Compound; Symmetry; Case; Theory; Remark; Result; experiment
HoFe3Cu2; P6/mmm; -; DFT (PBEsol); doubtful; density of states within about 0.2 eV of the Fermi level 1.823 states/eV per atom; -
RuNi₁₂Ga₃; P4/mmm, no. 123; -; DFT (r2SCAN); -; volume 11.2 Å³ per atom; -
MgZnCo₄S₈; F4̄3m, no. 216; -1% isotropic strain within the (111) plane; Hartree-Fock; -; theoretical band gap 9.21 eV; -
NiAlF₆; R3̄, no. 148; -; PET-OMat-S (machine-learned potential); -; "shear modulus (Hill average) 53.38 GPa; Young's modulus (Hill average) 118.3 GPa; elastic constant C11 104.1 GPa; elastic constant C12 -12.28 GPa; elastic constant C13 40.59 GPa; elastic constant C33 149.3 GPa"; -
Ba₃AsClBr₂; P4/mmm, no. 123; -; revPBE0; -; theoretical smallest direct gap 2.361 eV; -
AgCu₃S₂; R3̄m, no. 166; -; PET-OMAD-S (machine-learned potential); without LO-TO splitting; top optical phonon 226 cm⁻¹; -
In₂Ga₃AlAs₆; C222, no. 21; -1.5% isotropic strain within the (001) plane; DFT (r2SCAN); -; "energy relative to the unstrained cell 3.838 meV/atom; mean in-plane stress, positive in tension -1.670 GPa"; -
LaAg₇O₁₂; Im3̄, no. 204; -; hybrid DFT (HSE06); -; theoretical band gap 0.00 eV; -
Mg₃P₂O₈; Cmce, no. 64; -; DFT (r2SCAN); -; energy of formation -2.86 eV per atom; Mg3P2O8 (P21/c): formation enthalpy -3780 kJ/mol (powder, 298 K, tabulated thermochemical value)
Ga₃BP₄; Amm2, no. 38; -; DFT (r2SCAN); -; hole mass (harmonic mean over directions) 0.238 m_e; -
Mg₆O₅Se; C2/m, no. 12; -; hybrid DFT (HSE06); -; volume 11.2 Å³ per atom; -
Zr₆MoCu; Pmmm, no. 47; -; DFT (r2SCAN); -; "density of states within about 0.2 eV of the Fermi level 1.028 states/eV per atom; shear modulus (Hill average) 42.40 GPa; Young's modulus (Hill average) 112.2 GPa; Poisson's ratio (Hill average) 0.324; longitudinal speed of sound in a polycrystal 4.775 km/s; transverse speed of sound in a polycrystal 2.439 km/s"; -